PBEsol gives rhombohedral ScAgS2 (R3m, rhombohedral) a hole mass (harmonic mean over directions) of 0.423 m_e.
HSE06 gives orthorhombic CuBiSCl2 (Cmcm, orthorhombic) a calculated smallest direct gap of 1.619 eV. As measured, it has a band gap of 1.44 eV (polycrystal, optical transmission).
PBE+D3 predicts that InGa2As2Sb (P3m1) has a volume of 27.5 Å³ per atom.
PBEsol gives monoclinic Ga2Al2P3As (Pm, monoclinic) (+1.2% uniaxial strain along [100]) a calculated band gap of 1.11 eV.
PBEsol gives orthorhombic Li2AgCl3 (Immm, orthorhombic) (+1.6% biaxial strain in the (100) plane) a longest distance from Li to its first shell of neighbours of 2.665 Å and a strain normal to the (100) plane of -1.518 %.
r2SCAN+D3(BJ) gives monoclinic HfZrTa2Se8 (P2/m, monoclinic) (+1.5% biaxial strain in the (001) plane) a density of states within about 0.4 eV of the Fermi level of 0.415 states/eV per atom, an energy relative to the unstrained cell of 5.064 meV/atom and a mean in-plane stress, positive in tension of 2.251 GPa.
PBE predicts that a 2D sheet of Sb6STe8 has an electron affinity of 4.29 eV.
SCAN gives orthorhombic MnZnO2 (Pmc2_1, orthorhombic) (remark: doubtful) a density of states within about 0.2 eV of the Fermi level of 0.020 states/eV per atom.
PBE gives Fe3Co3Ga2C (P4mm) (+1% biaxial strain in the (001) plane) a lattice constant a of 3.809 Å, a lattice constant c of 7.036 Å, a density of 8.065 g/cm³, a mean distance to the nearest neighbour of 2.180 Å, a shortest distance from Co to its first shell of neighbours of 1.887 Å and a longest distance from Co to its first shell of neighbours of 1.905 Å.
PBE predicts that trigonal NbSi2CGe2 (P3m1, trigonal) has a density of 5.342 g/cm³, a mean distance to the nearest neighbour of 2.210 Å, a lattice constant a of 3.112 Å, a lattice constant c of 11.35 Å and a mean distance from the Nb site to its 4 nearest neighbours of 2.681 Å.
r2SCAN gives tetragonal Ba3HfZr2O9 (P4/mmm, tetragonal) (remark: doubtful) a hole mass (harmonic mean over directions) of 1.267 m_e.
HSE06 gives TiSi3O8 (P3) a calculated band gap of 6.13 eV.